Simulation summary

Compound, Symmetry, measured, Theory, Remark, Result
Nb3Au (100)/Ba4Sb2O (001), -, -, r2SCAN+rVV10, this method failed a lab check: work of separation, ideal work of separation 1.94 J/m^2
CrSb (10-11)/K2PtS2 (011), -, -, r2SCAN+rVV10, this method failed a lab check: work of separation, ideal work of separation 0.810 J/m^2
Ag (110)/Co2FeAl (110), -, -, r2SCAN+rVV10, -, ideal work of separation 2.68 J/m^2; minimum interfacial distance 2.61 angstrom; work function difference (Ag minus Co2FeAl) -0.606 eV
MgF2 (110) (rutile structure)–Pd (111) interface, -, -, r2SCAN+rVV10, -, interfacial distance 2.18 angstrom
W0.25Mo0.75Se2/MoSe2 van der Waals heterostructure, -, -, HSE06 with r2SCAN's spin-orbit shift, -, calculated Eg(MoSe2) 1.79 eV; calculated Eg(Mo0.75W0.25Se2) 1.78 eV
P63mc GaN(11-20) on Pnma CaMnO3(010), -, -, r2SCAN+rVV10, -, ideal work of separation 3.31 J/m^2; minimum interfacial distance 1.92 angstrom; potential step due to the interface dipole -1.15 eV
"Li2CN2 (101)/TiO2 (100) [P4_2/mnm] junction, fit 2", -, -, r2SCAN+rVV10 with HSE06 band edges, -, valence-band edge of Li2CN2 above that of TiO2 1.52 eV; conduction-band edge of Li2CN2 above that of TiO2 3.07 eV
TiGa3 (001)/MgGeP2 (001), -, -, r2SCAN+rVV10, -, minimum interfacial distance 2.37 angstrom
I4/mmm Ba2ZrO4(001) on Fm-3m NaF(100), -, -, r2SCAN+rVV10, -, ideal work of separation 0.410 J/m^2; minimum interfacial distance 2.43 angstrom; potential step due to the interface dipole -0.0363 eV
Ag on a Ga2AsP (110) substrate, -, -, r2SCAN with HSE06 band edges, this method failed a lab check: a barrier's change between two contacts on one III–V crystal; this method failed a lab check: a barrier's change between two nitrides or other such compounds on Si or Ge, Schottky barrier Φn 1.17 eV; Schottky barrier Φp 0.639 eV
MoO3 (100)/GeSe (001), -, -, r2SCAN+rVV10, -, ideal work of separation 0.341 J/m^2; minimum interfacial distance 2.81 angstrom; potential step due to the interface dipole 1.99 eV
"Fd-3m MgAl2O4(110) on Amm2 BaTiO3(010), fit 2", -, -, r2SCAN+rVV10, -, ideal work of separation 2.70 J/m^2; minimum interfacial distance 1.84 angstrom; potential step due to the interface dipole 0.499 eV
Pnma Li3PO4(101) on I-42d CuAlTe2(001), -, -, r2SCAN+rVV10, -, ideal work of separation 0.548 J/m^2; minimum interfacial distance 1.79 angstrom; potential step due to the interface dipole -1.02 eV
ZrO2-terminated BaZrO3 (001) (cubic perovskite structure)–CuAu (101) interface, -, -, r2SCAN+rVV10, -, interfacial distance 2.33 angstrom
YSi (111) on a Sr3V2O8 (01-15) substrate, -, -, r2SCAN+rVV10 with HSE06 band edges, this method failed a lab check: a barrier's change between two metals on one substrate, Schottky barrier Φn 0.520 eV; Schottky barrier Φp 4.71 eV
SiO2 (101) [P4_12_12]/Ag2BaSnSe4 (010), -, -, r2SCAN+rVV10, -, ideal work of separation 1.52 J/m^2; minimum interfacial distance 2.09 angstrom; potential step due to the interface dipole 1.02 eV
Al3Pt/ZrO2, -, -, r²SCAN, a learned potential made the glass, vacuum work function of the electrode cleaved from the insulator 4.19 eV; unrelaxed work of adhesion 2.14 J/m^2
"LaSeF (10-10)/tetragonal BaTiO3 (110), fit 3", -, -, r2SCAN+rVV10, -, ideal work of separation 0.632 J/m^2; minimum interfacial distance 2.47 angstrom; potential step due to the interface dipole 0.801 eV
D03 Fe3Ga, Fm-3m, Fe3Ga (Pm-3m): volume = 12.67 Å³/atom (diffraction), r²SCAN, -, V/N 12.2 Å³ per atom
"Rb2HgO2 (001)/CsS (101), fit 2", -, -, r2SCAN+rVV10, -, ideal work of separation 0.248 J/m^2; minimum interfacial distance 2.90 angstrom; potential step due to the interface dipole 0.00905 eV
lanthanum bismuth oxide La3BiO6, "Ia-3, cubic", -, r²SCAN, -, volumetric mass density 6.62 g/cm³; decomposition energy (negative if stable) 51 meV per atom; cohesive energy (E_coh) 6.17 eV per atom
Ti2AlC (0001)/tetragonal HfO2 (001), -, -, r2SCAN+rVV10, this method failed a lab check: work of separation, ideal work of separation 3.37 J/m^2
"ZrOS (100)/SrTiO3 (100) junction, fit 2", -, -, r2SCAN+rVV10 with HSE06 band edges, -, valence-band edge of ZrOS above that of SrTiO3 1.80 eV; conduction-band edge of ZrOS above that of SrTiO3 1.95 eV
"P63mc GaN(10-10) on P42/nmc HfO2(101), fit 2", -, "the interface of GaN with HfO2: valence band offset = 0.3 eV (in size), conduction band offset = 2.5 eV (HfO2's edge is the higher, plasma oxidation of Hf, XPS)", r2SCAN+rVV10 with HSE06 band edges, -, valence-band edge of GaN above that of HfO2 1.93 eV; conduction-band edge of GaN above that of HfO2 -1.18 eV